Calculated properties

LAK gives rhombohedral elemental antimony [R-3m, No. 166] (remark: it relaxed far from the starting structure) a shear modulus (isotropic average) of 9.39 GPa, a polycrystalline Young's modulus E of 23.8 GPa, an isotropic Poisson's ratio of 0.268, an elastic modulus C11 of 63.7 GPa, an elastic modulus C12 of 23.9 GPa and an elastic modulus C13 of 14.7 GPa. Experiment gives it a shear modulus of 19.61 GPa (polycrystal, 298 K), a Young's modulus of 77.47 GPa, a Poisson's ratio of 0.33 (293 K), a C11 of 99.4 GPa (single crystal, 298 K), a C12 of 34.5 GPa (single crystal, 295 K) and a C13 of 26.15 GPa (trigonal, single crystal). revPBE+D3 gives SbSBr (antimony sulfide bromide) [Pnma, No. 62] a mean atomic volume of 25.2 Å³/atom. Experimentally, it has a volume of 26.01 Å³/atom (diffraction).